HSEsol, of the electrons alone, at long wavelengths run on indium tin selenide In4SnSe8 [R3m] finished: n_max − n_min = 0.034, index of refraction = 2.869
r2SCAN, of the electrons alone, at long wavelengths run on VO(AsO4) [Cc] finished: n_max − n_min = 0.166, index of refraction = 2.083
HSE06, on the structure from r2SCAN+U+rVV10, of the electrons alone, at long wavelengths run on magnesium vanadium tungsten oxide Mg2VWO6 [P1] finished: n_max − n_min = 0.269, index of refraction = 2.280
r2SCANh, of the electrons alone, at long wavelengths run on Ag4HgGe2S7 [Cc] finished: n_max − n_min = 0.107, index of refraction = 2.543
HSEsol, of the electrons alone, at long wavelengths run on CdAlSbTe [Cc] finished: n_max − n_min = 0.099, index of refraction = 2.972
HSE06, on the structure from r2SCAN+U, of the electrons alone, at long wavelengths run on calcium manganese oxide Ca4MnO5 [I4/m] finished: n_max − n_min = 0.011, index of refraction = 1.886
PBE0, of the electrons alone, at long wavelengths run on hafnium germanate [I41/a] finished: n_max − n_min = 0.051, index of refraction = 2.024
r2SCAN, of the electrons alone, at long wavelengths run on ScGaO3 [P63cm] finished: n_max − n_min = 0.016, index of refraction = 2.040
r2SCAN, of the electrons alone, at long wavelengths run on Cu2MgSiTeSe3 [Cm] finished: n_max − n_min = 0.164, index of refraction = 2.782
HSE06, on the structure from r2SCAN+U, of the electrons alone, at long wavelengths run on FeIn3Ti2O10 [P21] finished: n_max − n_min = 0.142, index of refraction = 2.244
HSE06, on the structure from r2SCAN+U, of the electrons alone, at long wavelengths run on Sr3FeSi2O8 [Pmc21] finished: n_max − n_min = 0.021, index of refraction = 1.723
HSE06, on the structure from r2SCAN+U, of the electrons alone, at long wavelengths run on BaMo2O3(PO4)(P2O7) [Cc] finished: n_max − n_min = 0.212, index of refraction = 1.900
HSE06, on the structure from r2SCAN+U, of the electrons alone, at long wavelengths run on Ca2MnTiO5 [Ima2] finished: n_max − n_min = 0.067, index of refraction = 2.039
r2SCAN, of the electrons alone, at long wavelengths run on rhombohedral LaAlO3 [R-3c] finished: n_max − n_min = 0.012, index of refraction = 2.097; vs measured: refractive index 2 (at 1240 nm, spectroscopic ellipsometry)
r2SCAN0, of the electrons alone, at long wavelengths run on barium indium oxide Ba3In4O9 [R32] finished: n_max − n_min = 0.039, index of refraction = 1.954
r2SCAN, of the electrons alone, at long wavelengths run on Sc2Si2O7 [P21/c] finished: n_max − n_min = 0.061, index of refraction = 1.835; vs measured: Sc2Si2O7 (thortveitite, C2/m): refractive index 1.793 (single crystal, at 589 nm, middle principal value)
r2SCANh, of the electrons alone, at long wavelengths run on bismuth molybdenum oxide Bi6MoO12 [R-3] finished: n_max − n_min = 0.007, index of refraction = 2.453
r2SCAN, of the electrons alone, at long wavelengths run on magnesium zinc nitride MgZn2N2 [P-3m1] finished: n_max − n_min = 0.108, index of refraction = 2.688
HSE06, on the structure from r2SCAN+U, of the electrons alone, at long wavelengths run on iron antimonate [Cmmm] finished: n_max − n_min = 0.191, index of refraction = 2.158
r2SCAN, of the electrons alone, at long wavelengths run on InSbTe3 [R3m] finished: n_max − n_min = 0.686, index of refraction = 4.884
r2SCAN, of the electrons alone, at long wavelengths run on orthorhombic zinc silicon nitride finished: n_max − n_min = 0.041, index of refraction = 2.189; vs measured: ZnSiN2 (Pna21): refractive index 2.205 (film, at 676.4 nm, along c, TE max guided mode, assumed to be n_z)
r2SCAN, of the electrons alone, at long wavelengths run on tin vanadium oxide SnV4O12 [P-1] finished: n_max − n_min = 0.270, index of refraction = 2.058
r2SCANh, of the electrons alone, at long wavelengths run on GaGeO3 [P-31m] finished: n_max − n_min = 0.024, index of refraction = 1.866
r2SCAN, of the electrons alone, at long wavelengths run on X1-lanthanum oxyorthosilicate finished: n_max − n_min = 0.041, index of refraction = 1.906; vs measured: refractive index 1.855 (at 589 nm, middle principal value)